Simulation summary

In the lab, unstrained MnGa4 (Im-3m) shows a band gap of 0 eV (a metal, no gap). Within DFT-HSE06, MnGa4 (Im-3m) (+1.5% shear strain between [110] and [001]) (remark: not the ground state) is found to have a computed band gap of 0.00 eV.